First-principles data

[G0W0 from PBE] monoclinic K₄Ge(P₂S₆)₂ in C2/c, no. 15, on the r2SCAN+rVV10 structure: computed smallest direct gap = 3.78 eV
[RPBE] cubic AgI in F4̄3m, no. 216: high-frequency dielectric constant = 4.68; vs measured: electronic permittivity 4.9 (zincblende)
[r2SCAN meta-GGA] Mg3Al2Si3O12 in Ia-3d: bulk modulus = 176 GPa; vs measured: bulk modulus 175 GPa (garnet, 298 K)
[vdW-DF2] orthorhombic CeSi in Pnma, no. 62: spin moment per Ce atom = 1.01 μB
[vdW-DF-cx] antifluorite Be₂B in Fm3̄m, no. 225: formation energy from the elements = 0.0 eV per atom; vs measured: formation enthalpy -16.7 kcal/mol (298 K)
[BEEF-vdW] cubic Cs₂KMnF₆ in Fm3̄m, no. 225: formation energy from the elements = -2.9 eV per atom
[vdW-DF-cx] C54 TiSi2 in Fddd: atomic volume = 14 Å^3/atom; vs measured: volume 14.14 Å³/atom (diffraction)
[HSE06 hybrid DFT] tetragonal V₅Ge₃ in I4/mcm, no. 140 (remark: in its own antiferromagnetic order): magnetic moment per atom = 0.0 μB per atom
[RPBE] columbite CoNb₂O₆: spin moment per Co atom = 2.49 μB
[rVV10] cubic Ni₃S₄ in Fd3̄m, no. 227: magnetic moment per atom = 0.0 μB per atom
[r2SCANh] δ-Y₂S₃ in P2₁/m, no. 11: computed smallest direct gap = 2.45 eV; vs measured: band gap 2.58 eV (monoclinic)
[optB86b-vdW] dwornikite (NiSO₄·H₂O): C33 = 101 GPa, C44 = 38.0 GPa, C66 = 21.5 GPa
[r2SCANh] alpha-MnAs in P63/mmc: cell parameter a = 3.785 Å, c-axis length = 5.921 Å; vs measured: a = 3.716, c = 5.704 Å (hexagonal)
[HSE06, corrected for spin-orbit coupling] rhombohedral ReCl₃ in R3̄m, no. 166 (remark: it relaxed far from the starting structure): formation energy from the elements = -0.7 eV per atom; vs measured: formation enthalpy -264 kJ/mol (298 K)
[BEEF-vdW] α-As (remark: it relaxed far from the starting structure): atomic volume = 31 Å^3/atom; vs measured: volume 21.30 Å³/atom (4 K, diffraction)
[HSE06 hybrid DFT] chalcopyrite CdGeP2 in I-42d: computed smallest direct gap = 1.67 eV; vs measured: band gap 1.8 eV